Computed values

G₀W₀@r2SCAN predicts that K2NaAlAs2 in Ibam has a lowest direct E_g^QP (G0W0 from r2SCAN) of 2.55 eV and a smallest vertical gap minus band gap by single-shot GW on r2SCAN orbitals of 0.23 eV.
G₀W₀@r2SCAN predicts that 4H-SnS2 in P63mc has a lowest direct E_g^QP (G0W0 from r2SCAN) of 2.63 eV and a smallest vertical gap minus band gap by single-shot GW on r2SCAN orbitals of 0.24 eV. Experimentally, SnS2 (P-3m1) has a smallest direct gap of 2.88 eV (optical measurement).
G₀W₀@r2SCAN gives MgSeO3 in Pnma a lowest direct E_g^QP (G0W0 from r2SCAN) of 7.11 eV and a smallest vertical gap minus band gap by single-shot GW on r2SCAN orbitals of 0.32 eV.
G₀W₀@r2SCAN gives K2Se3 in Cmc21 a lowest direct E_g^QP (G0W0 from r2SCAN) of 2.08 eV and a smallest vertical gap minus band gap by single-shot GW on r2SCAN orbitals of 0.09 eV.
G₀W₀@r2SCAN predicts that BaHf(BO3)2 in R-3c (start: r²SCAN) has a lowest direct E_g^QP (G0W0 from r2SCAN) of 7.64 eV and a smallest vertical gap minus band gap by single-shot GW on r2SCAN orbitals of 0.00 eV.
G₀W₀@r2SCAN predicts that elpasolite K2LiAlF6 has a lowest direct E_g^QP (G0W0 from r2SCAN) of 13.00 eV and a smallest vertical gap minus band gap by single-shot GW on r2SCAN orbitals of 0.00 eV.
G₀W₀@r2SCAN gives BaAl2S4 in Ama2 (start: r²SCAN) a lowest direct E_g^QP (G0W0 from r2SCAN) of 5.59 eV and a smallest vertical gap minus band gap by single-shot GW on r2SCAN orbitals of 0.02 eV. In experiments on BaAl2S4 (cubic, Pa-3), the band gap is 4.1 eV.
G₀W₀@r2SCAN predicts that Cs2KP in P63/mmc has a lowest direct E_g^QP (G0W0 from r2SCAN) of 1.02 eV and a smallest vertical gap minus band gap by single-shot GW on r2SCAN orbitals of 0.18 eV.